First-principles data

monoclinic gallium aluminum arsenide GaAlAs$_2$ (P2/m) | DFT-r2SCAN | a-axis length 6.959 Å | lattice parameter b 4.020 Å | unit-cell parameter c 7.097 Å
hexagonal B1 N1 (P-6m2) | rev-vdW-DF2 | a-axis length 2.512 Å | unit-cell parameter c 6.522 Å | D$_{calc}$ 2.312 g/cm3 | average nearest-neighbor distance 1.450 Å | average interlayer spacing 3.261 Å [experiment: a = 2.504, c = 6.661 Å (α, hexagonal); B1 N1 (phase not stated): density 2.25 g/cm³ (300 K)]
rhombohedral barium tungsten oxide Ba$_3$W$_2$O$_9$ (R-3c) | DFT (LDA) | a-axis length 10.02 Å | unit-cell parameter c 13.69 Å [experiment: a = 10.136, c = 13.968 Å (diffraction)]
beta-Li$_3$PO$_4$ (Pmn2$_1$), tin atom occupying a phosphorus lattice site, 1 in 4 | DFT-PBE | a-axis length 6.259 Å | lattice parameter b 5.414 Å | unit-cell parameter c 4.950 Å | mean dopant–neighbour distance over the 4 closest atoms 1.972 Å | relative variation of the volume per atom 5.592 %
hexagonal zirconium oxide Zr$_3$O (P6$_3$22) | DFT-r2SCAN | a-axis length 5.652 Å | unit-cell parameter c 5.197 Å | D$_{calc}$ 6.692 g/cm3 | average nearest-neighbor distance 2.274 Å | average bond length from O to its 6 closest atoms 2.274 Å [experiment: Zr3O (P6322): a = 5.617, c = 5.185 Å (powder, doped, neutron diffraction)]
AlInGa4As6 (Cm), Ge substituting for As (site 3 of 4), 1 in 18 | DFT-PBEsol | a-axis length 7.030 Å | lattice parameter b 12.15 Å | unit-cell parameter c 7.043 Å | mean dopant–neighbour distance over the 4 closest atoms 2.455 Å | relative variation of the volume per atom 0.127 %
rhombohedral C1 Ge1 Pb2 (R3m), boron atom occupying a carbon lattice site, 1 in 7 | DFT-PBE | a-axis length 4.101 Å | unit-cell parameter c 21.43 Å | mean dopant–neighbour distance over the 4 closest atoms 2.444 Å | relative variation of the volume per atom -0.288 %
orthorhombic calcium nickel hydride Ca$_2$NiH$_4$ (Cmmm), cadmium atom occupying a calcium lattice site, 1 in 8 | DFT-PBEsol | a-axis length 6.851 Å | lattice parameter b 6.943 Å | unit-cell parameter c 6.953 Å | mean dopant–neighbour distance over the 8 closest atoms 2.641 Å | relative variation of the volume per atom -1.067 %
alpha-Ti (P63/mmc) | DFT-PBE | a-axis length 2.938 Å | unit-cell parameter c 4.655 Å [experiment: a = 2.952, c = 4.685 Å (polycrystal, 300 K, X-ray diffraction)]
trigonal cadmium mercury sulfide CdHgS$_2$ (P3m1) | DFT-PBEsol | a-axis length 4.149 Å | unit-cell parameter c 6.745 Å | D$_{calc}$ 6.228 g/cm3 | average nearest-neighbor distance 2.533 Å | closest atom–atom distance 2.527 Å
Hg (P63/mmc) | DFT-PBEsol (remark: doubtful) | a-axis length 3.195 Å | average nearest-neighbor distance 3.195 Å | closest atom–atom distance 3.195 Å
monoclinic scandium gallium oxide ScGa$_3$O$_6$ (Cm) | DFT-PBEsol | a-axis length 11.13 Å | lattice parameter b 3.049 Å | unit-cell parameter c 6.459 Å | D$_{calc}$ 5.510 g/cm3 | average nearest-neighbor distance 1.921 Å | angle between the a and c axes of the conventional cell 105.8 °
Pb6SSe3Te2 (P3m1), Sb substituting for Pb (site 6 of 6), 1 in 18 | DFT-r2SCAN | a-axis length 4.412 Å | mean dopant–neighbour distance over the 6 closest atoms 2.973 Å | relative variation of the volume per atom -0.126 %
ScVAlAs (Pmn21) | DFT-PBEsol | a-axis length 3.737 Å | lattice parameter b 6.723 Å | unit-cell parameter c 5.187 Å | D$_{calc}$ 5.040 g/cm3 | average nearest-neighbor distance 2.563 Å | closest atom–atom distance 2.514 Å
triclinic Al4 As1 P1 Sb2 (P1) | DFT-PBEsol | a-axis length 4.148 Å | lattice parameter b 7.181 Å | unit-cell parameter c 7.210 Å
orthorhombic aluminum niobium oxide AlNbO$_4$ (Cmmm) | DFT (LDA) | a-axis length 6.340 Å | lattice parameter b 6.451 Å | unit-cell parameter c 2.959 Å